First-principles data

Crystal  Symmetry  System  observed  Functional  Cell volume per atom [Å³ per atom]
Ga2STe2  Imm2  at 4 GPa  -  r²SCAN  26.1
Fe$_2$PtPd  P4/mmm  -  -  SevenNet-l3i5 (machine-learned potential)  14.0
A15-type V$_3$Ge  -  ε_[001] = -0.5%, uniaxial  unstrained V3Ge (Pm-3n): volume = 13.61 Å³/atom (diffraction)  HSE  13.1
MgS2  Pa-3  -  -  SCAN  18.8